Q: What does MACE-MPA-0 (machine-learned potential) give for intermetallic Ti5Pt4Al (No. 123) (remark: without LO-TO splitting)?
A: The highest Γ-point phonon frequency is 313 cm-1.

Task: estimate the PET-MAD-S 1.6 (machine-learned potential) result for CsKAl2Pb2 (P4mm) (remark: without LO-TO splitting).
Answer: highest Γ-point phonon frequency 259 cm-1

Task: estimate the HSE result for Na2MgH4 (sodium magnesium hydride) (No. 139) (remark: without LO-TO splitting).
Answer: highest Γ-point phonon frequency 1501 cm-1

Task: estimate the rev-vdW-DF2 result for InSeBr (No. 11) (remark: without LO-TO splitting).
Answer: highest Γ-point phonon frequency 213 cm-1

Task: estimate the MACE-MPA-0 (machine-learned potential) result for CoPdGeSi3 (R3m) (remark: without LO-TO splitting).
Answer: highest Γ-point phonon frequency 344 cm-1

Task: estimate the optB88-vdW result for CCl3F3Si (C2/m) (remark: without LO-TO splitting).
Answer: highest Γ-point phonon frequency 1143 cm-1

Q: What does PET-MAD-S 1.6 (machine-learned potential) give for Mg5SSeTe3 (No. 160) (remark: without LO-TO splitting)?
A: The highest Γ-point phonon frequency is 369 cm-1.

Task: estimate the MACE-MPA-0 (machine-learned potential) result for Mn4FeRu3Ni4Sn4 (No. 215) (remark: without LO-TO splitting).
Answer: highest Γ-point phonon frequency 228 cm-1

Task: estimate the PET-OMAD-S (machine-learned potential) result for RbAgC2 (rubidium silver carbide) (No. 131) (remark: without LO-TO splitting).
Answer: highest Γ-point phonon frequency 1989 cm-1
Experimentally, RbAgC2 (P4/mmm) has a highest zone-centre phonon of 1961 cm⁻¹ (powder, Raman).

Task: estimate the GGA-PBEsol result for Ba3GeO (Pm-3m) (remark: without LO-TO splitting).
Answer: highest Γ-point phonon frequency 200 cm-1

Q: What does r2SCAN+D3(BJ)-ATM give for Rb3AsS4 (No. 217) (remark: without LO-TO splitting)?
A: The highest Γ-point phonon frequency is 381 cm-1.

Q: What does PET-OMAD-S (machine-learned potential) give for Zr4TaC4 (I4/m) (remark: without LO-TO splitting)?
A: The highest Γ-point phonon frequency is 641 cm-1.

Task: estimate the EAM (force field) result for intermetallic TaAu8 (No. 139) (remark: doubtful: it relaxed to a cell whose proportions differ from the given one's by over 8%; without LO-TO splitting).
Answer: highest Γ-point phonon frequency 129 cm-1

Q: What does GGA-PBEsol give for intermetallic Y3Ru2Zn4 (No. 12) (remark: without LO-TO splitting)?
A: The highest Γ-point phonon frequency is 213 cm-1.

Q: What does Stillinger-Weber (force field) give for Hg2ZnSe2Te (No. 119) (remark: without LO-TO splitting)?
A: The highest Γ-point phonon frequency is 301 cm-1.

Q: What does r²SCAN give for intermetallic NiAl3 (No. 47) (under biaxial strain of +0.8% in the (001) plane) (remark: without LO-TO splitting)?
A: The highest Γ-point phonon frequency is 410 cm-1.

Task: estimate the rVV10 result for C20H12N4S4 (No. 15) (pressurized to 2 GPa) (remark: without LO-TO splitting).
Answer: highest Γ-point phonon frequency 3190 cm-1

Q: What does PET-OMAD-S (machine-learned potential) give for intermetallic W11Ru (No. 71) (remark: without LO-TO splitting)?
A: The highest Γ-point phonon frequency is 198 cm-1.

Task: estimate the PET-OMat-S (machine-learned potential) result for BaIrRhP2 (barium iridium rhodium phosphide) (No. 119) (remark: without LO-TO splitting).
Answer: highest Γ-point phonon frequency 372 cm-1

Q: What does MACE-MPA-0 (machine-learned potential) give for AuCoS2 (gold cobalt sulfide) (No. 15) (remark: without LO-TO splitting)?
A: The highest Γ-point phonon frequency is 341 cm-1.

Q: What does PET-OMAD-S (machine-learned potential) give for CdAu4As2 (cadmium gold arsenide) (No. 166) (remark: without LO-TO splitting)?
A: The highest Γ-point phonon frequency is 141 cm-1.

Q: What does SevenNet-0 (machine-learned potential) give for intermetallic Fe2Co3Pt4 (No. 12) (remark: without LO-TO splitting)?
A: The highest Γ-point phonon frequency is 191 cm-1.

Task: estimate the EAM (force field) result for intermetallic FeCoPt (No. 194) (remark: without LO-TO splitting).
Answer: highest Γ-point phonon frequency 318 cm-1

Q: What does r2SCAN+D3(BJ) give for C10H10Fe (P21/c) (at 2 GPa) (remark: without LO-TO splitting)?
A: The highest Γ-point phonon frequency is 3278 cm-1.
Experimentally, C10H10Fe (P21/c) at ambient pressure has a highest zone-centre phonon of 3101 cm⁻¹ (single crystal, 295 K, ATR-FTIR).

Q: What does MACE-MPA-0 (machine-learned potential) give for intermetallic Fe2CoNi (No. 187) (remark: without LO-TO splitting)?
A: The highest Γ-point phonon frequency is 225 cm-1.

Task: estimate the GGA-PBEsol result for intermetallic PuNi3 (No. 221) (remark: without LO-TO splitting).
Answer: highest Γ-point phonon frequency 206 cm-1

Task: estimate the SevenNet-0 (machine-learned potential) result for HfNbO4 (hafnium niobium oxide) (No. 7) (remark: without LO-TO splitting).
Answer: highest Γ-point phonon frequency 579 cm-1

Q: What does PET-OMat-S (machine-learned potential) give for PrNiGe (P63/mmc) (remark: doubtful: it relaxed to a cell whose proportions differ from the given one's by over 8%; without LO-TO splitting)?
A: The highest Γ-point phonon frequency is 242 cm-1.

Q: What does PET-MAD-S 1.6 (machine-learned potential) give for La4SbAs2Te (No. 10) (remark: without LO-TO splitting)?
A: The highest Γ-point phonon frequency is 149 cm-1.

Q: What does MACE-MPA-0 (machine-learned potential) give for intermetallic V5RhIn2 (No. 115) (remark: without LO-TO splitting)?
A: The highest Γ-point phonon frequency is 208 cm-1.

Task: estimate the PET-OMat-S (machine-learned potential) result for MgCd2SSe2 (P3m1) (remark: without LO-TO splitting).
Answer: highest Γ-point phonon frequency 261 cm-1

Task: estimate the GGA-PBEsol result for Ba2AuS2Br (No. 166) (remark: without LO-TO splitting).
Answer: highest Γ-point phonon frequency 354 cm-1